r2SCAN+D3 predicts that cubic AlN in F-43m has a calculated VBM–CBM gap of 3.95 eV. In experiments on it, the band gap is 5.34 eV (zincblende).
MS2 gives benitoite (BaTiSi<sub>3</sub>O<sub>9</sub>) a calculated VBM–CBM gap of 3.65 eV.
r2SCAN+D3 gives CsErZnSe<sub>3</sub> in Cmcm a lattice constant a of 4.094 Å, a cell length b of 15.843 Å and a c lattice constant of 10.805 Å. In experiments on it, a = 4.117, b = 15.816, c = 10.857 Å (153 K, diffraction, on the paper's own axes).
B3LYP gives cubic AlSb (r2SCAN+rVV10 optimized structure) a calculated VBM–CBM gap of 2.36 eV. Experimentally, it has a band gap of 1.6 eV (zincblende, 0 K).
HSE gives Ni<sub>3</sub>Si in Pm-3m an elastic stiffness c33 of 318 GPa, an elastic stiffness c44 of 160 GPa and an elastic stiffness c66 of 160 GPa.
AM05 gives CaWO<sub>4</sub> in I4<sub>1</sub>/a a bulk modulus of 76 GPa. Experiment gives it a bulk modulus of 74 GPa (scheelite, powder, ADXRD in diamond-anvil cell).
vdW-DF3-opt2 gives jamesonite Pb<sub>4</sub>FeSb<sub>6</sub>S<sub>14</sub> a μ<sub>spin</sub>(Fe) of 0.00 μB.
HSEsol predicts that daubréelite (FeCr<sub>2</sub>S<sub>4</sub>) has a calculated VBM–CBM gap of 1.59 eV.
r2SCAN+D4 gives Ba<sub>3</sub>NiTa<sub>2</sub>O<sub>9</sub> in P-3m1 an enthalpy of formation of -3.10 eV per atom.
r2SCAN+rVV10 gives tetragonal TlInTe2 in I4/mcm an enthalpy of formation of -0.48 eV per atom.
revTPSS predicts that CaAl2Si2O7(OH)2·H2O in Cmcm has a lattice constant a of 5.851 Å, a cell length b of 8.853 Å and a c lattice constant of 13.185 Å. Experimentally, it has a = 5.847, b = 8.79, c = 13.128 Å (295 K, diffraction, on the paper's own axes).
PBE0 gives tetradymite-type Sb<sub>2</sub>Te<sub>2</sub>Se an enthalpy of formation of -0.17 eV per atom.
RPBE predicts that ZnSeO<sub>3</sub> in Pbca (remark: it relaxed far from the starting structure) has a calculated VBM–CBM gap of 3.99 eV.
r2SCAN+D4 predicts that greenockite (CdS) has an enthalpy of formation of -0.81 eV per atom. In experiments on it, the formation enthalpy is -162 kJ/mol (α (hexagonal), 298 K).
HSEsol gives antifluorite Na2Se in Fm-3m a mean atomic volume of 25.6 Å3/atom. In experiments on Na2Se (Fm-3m), the volume is 26.31 Å³/atom (diffraction).
GGA-PBEsol predicts that L12 PdCu<sub>3</sub> in Pm-3m has a lattice constant a of 3.656 Å. Measurements on it find a = 3.7 Å (L1_2 (AuCu3 type), composition approximate).